First-principles data

Crystal  Symmetry  System  Method  Volume [Å³/atom]  experiment
AgCuSn2  P-3m1  -  MACE-MPA-0 (machine-learned potential)  21.7  -
griceite (LiF)  -  -  PBE  8.5  volume 8.17 Å³/atom (diffraction)
delta-WN  -  -  PBEsol  10.1  volume 10.23 Å³/atom (diffraction)
Pt₂In₃  P3̄m1  -  SevenNet-0 (machine-learned potential)  20.9  -
MgGeO₃  R3̄c  -  r2SCAN  10.8  MgGeO3 (C2/c): volume 10.88 Å³/atom (293 K, diffraction)
rock-salt BaTe  -  -2% (001) biaxial strain  PBEsol  40.4  unstrained BaTe (Fm-3m): volume 42.62 Å³/atom (diffraction)
Si-I  -  -  Tersoff (force field)  20.0  volume 20.02 Å³/atom (298 K, diffraction)
antifluorite Ca₂Ge  -  -  PBEsol  30.0  Ca2Ge (P63mc): volume 31.39 Å³/atom (diffraction)